Simulation summary

Compound  Space group  System  measured  Theory  Remark  Result
GaSe (gallium selenide)  -  two-dimensional structure, in-plane εxx = εyy = +0.75%  -  SCAN  -  energy relative to the unstrained cell 1.205 meV/atom; mean in-plane stress, positive in tension 0.860 N/m
rhombohedral La2PbTiO6  R-3, #148  (0001)-plane biaxial strain: +1.2%  -  PBE  -  lattice constant a 6.203 Å; lattice constant c 14.11 Å; density 6.665 g/cm³; mean distance to the nearest neighbour 2.139 Å; shortest distance from Pb to its first shell of neighbours 2.562 Å; longest distance from Pb to its first shell of neighbours 2.562 Å
3C-silicon carbide  -  pressure: 4 GPa  SiC (3C, F-43m) at ambient pressure: electronic permittivity 6.52; SiC (cubic, F-43m) at ambient pressure: refractive index 2.6525 (at 589 nm, 300 K, high purity, defect free); SiC (α (4H or 6H)) at ambient pressure: size of the birefringence 0.043 (single crystal, at 589 nm)  PBEsol+D3(BJ)  -  mean electronic relative permittivity 6.956; long-wavelength refractive index (mean over directions) 2.637; birefringence (extraordinary less ordinary index) 0.000
Ru3Sb  Pm-3m  on the lattice of Ni3Sb  -  PBE  -  Poisson's ratio (Hill average) 0.368; longitudinal speed of sound in a polycrystal 6.911 km/s; transverse speed of sound in a polycrystal 3.163 km/s; elastic Debye temperature 447.2 K
trigonal LiGaO2 (lithium gallate)  P3m1, #156  -  LiGaO2 (Pna21): volume 10.75 Å³/atom (diffraction)  PBEsol  -  volume 11 Å³ per atom
NaAuH2O2  Pm  -  -  SevenNet-l3i5 (machine-learned potential)  doubtful: it relaxed to a cell whose proportions differ from the given one's by over 8%  energy of formation -0.7 eV per atom
hexagonal Hf3Co3Ge2Si  P-6, #174  -  -  r²SCAN  -  calculated band gap 0.0 eV
CsSnI2Br perovskite  P4/mmm  +1.5% uniaxial strain along [100], other dimensions held  -  PET-MAD-S 1.6 (machine-learned potential)  without LO-TO splitting  top optical phonon 52 cm⁻¹
monoclinic ordered Sn0.125Si0.875C  Pm, #6  (001)-plane biaxial strain: +0.75%  -  PET-OMAD-S (machine-learned potential)  -  energy relative to the unstrained cell 1.949 meV/atom; mean in-plane stress, positive in tension 3.742 GPa
cubic NbRu2Ti  Fm-3m, #225  -  -  LDA  doubtful  density of states within about 0.2 eV of the Fermi level 0.840 states/eV per atom
trigonal TaCrN2  P3m1, #156  -  -  LDA  doubtful: it includes the strain energy of another functional's geometry  energy of formation -0.9 eV per atom
rhombohedral Pb2SnHg2S5  R3m, #160  -  -  PET-MAD-S 1.6 (machine-learned potential)  without LO-TO splitting  top optical phonon 230 cm⁻¹
wurtzite zinc sulfide  -  initially wurtzite  volume 19.81 Å³/atom (diffraction)  PBE  -  volume 21 Å³ per atom
monoclinic LaPb2TaO6  C2/m, #12  -  -  PBE  -  hole mass (harmonic mean over directions) 0.900 m_e
orthorhombic Pb3ZrTi2O9  Pmm2, #25  -  -  r²SCAN  -  volume 14 Å³ per atom
monoclinic Au2BiS3  P21/c, #14  -  -  PBE  doubtful: it includes the strain energy of another functional's geometry  energy of formation -0.1 eV per atom
monoclinic CuAg2TeS3Br  Cm, #8  -  -  PBE  -  lowest optical phonon at the zone centre (negative if imaginary) 31.85 cm⁻¹
orthorhombic MgAl2S4 (magnesium thioaluminate)  Pnma, #62  +2.25% (010) biaxial strain, out-of-plane dimension fixed  MgAl2S4 (Pnma): optical gap 4.33 eV (at 13 K, by optical absorption, on a single crystal)  HSE06@PBE  -  calculated band gap 3.9 eV
TiTaSi2  Pmm2  -  -  PBE  -  volume 15 Å³ per atom
tetragonal ordered In0.5Al0.5P  P-4m2, #115  (001)-plane biaxial strain: -0.5%  In0.5Al0.5P (zincblende random alloy, F-43m): smallest direct gap 2.6 eV (film, low-temperature optical absorption)  GW (G0W0@PBE)  -  calculated smallest direct gap 2.299 eV
monoclinic ordered Cd0.25Zn0.75O  Cm, #8  (001)-plane biaxial strain: +1.5%  Cd0.25Zn0.75O (alloy, P63mc): band gap 2.46 eV (film, near-band-edge luminescence)  HSE06@PBE  -  calculated band gap 1.9 eV
YGaN2  P-3m1  -  -  HSE06  -  calculated smallest direct gap 1.672 eV
NbMn2Al  Fm-3m  spins alternating (110) planes  -  WC  -  density of states within about 0.4 eV of the Fermi level 0.958 states/eV per atom; largest spin moment on one atom 1.173 μB
tetragonal ordered Sn1.5Ge0.5C  I-4m2, #119  +1.5% uniaxial deformation along [110]  -  PBEsol  -  volume 20 Å³ per atom
CdHgZn2Te4  Cm  +2% uniaxial strain along [010]  -  HSE06@PBE  -  calculated smallest direct gap 1.002 eV
trigonal ReW2O9  P-3m1, #164  -  -  LDA  -  lattice constant a 5.342 Å; lattice constant c 6.540 Å; density 7.170 g/cm³; mean distance to the nearest neighbour 1.877 Å; shortest distance from Re to its first shell of neighbours 1.871 Å; longest distance from Re to its first shell of neighbours 1.871 Å
rutile tin dioxide  -  (001)-plane biaxial strain: +1.5%  unstrained SnO2 (P42/mnm): volume 11.92 Å³/atom (diffraction)  PBE  -  volume 13 Å³ per atom
ZrN  P63/mmc  -  -  PBE  without LO-TO splitting  top optical phonon 619 cm⁻¹
Pd6Ge2Si  P-6  -  -  PBE  -  density of states within about 0.4 eV of the Fermi level 0.238 states/eV per atom; energy relative to the P-62m order with 50% unlike pairs 24.36 meV/atom
zincblende gallium arsenide  -  +3% (001) biaxial strain, out-of-plane dimension fixed  -  Tersoff (force field)  -  energy relative to the unstrained cell 20.25 meV/atom; mean in-plane stress, positive in tension 4.475 GPa
ZrGeO4  Cmmm  -  -  HSE06  -  calculated smallest direct gap 3.082 eV
trigonal Zr2CN  P-3m1, #164  -  -  MACE-MPA-0 (machine-learned potential)  -  energy of formation -1.3 eV per atom